DFT results

optB88-vdW predicts that ZnMoN2 (P6_3/mmc, hexagonal) has a computed smallest direct gap of 1.589 eV.
PET-OMat-S (machine-learned potential) predicts that Al5NPAs3 (Cm) has a V/N of 19.7 Å3/atom.
PET-OMAD-S+D3(BJ) (machine-learned potential) gives gold(III) bromide (AuBr3) (P-1, triclinic) (remark: without LO-TO splitting) a top zone-centre optical mode of 247 cm⁻¹.
GGA-PBEsol predicts that lanthanum nitride (LaN) (P6_3/mmc, hexagonal) has a formation energy per atom of -1.16 eV atom⁻¹. In the lab, LaN (Fm-3m) shows a formation enthalpy of -316.9 kJ/mol (powder, 298 K, oxide melt solution calorimetry).
HSE predicts that Pt2NiGa (P4/mmm) (+2.25% shear strain between [001] and [100]) has a shearing stress (τ) of 2.107 GPa.
SevenNet-l3i5 (machine-learned potential) gives CaZnPH (R-3m, rhombohedral) a lowest ω_opt(Γ) (< 0 if imaginary) of 79.81 cm⁻¹.
WC gives Rb3LaF6 (C2/m) (remark: doubtful: it includes the strain energy of another functional's geometry) a formation energy per atom of -3.25 eV atom⁻¹.
PET-OMat-S+D3(BJ) (machine-learned potential) predicts that Rb2Na2MgZn3As4 (Fmm2, orthorhombic) (at 4.5 GPa) (remark: without LO-TO splitting) has a top zone-centre optical mode of 323 cm⁻¹.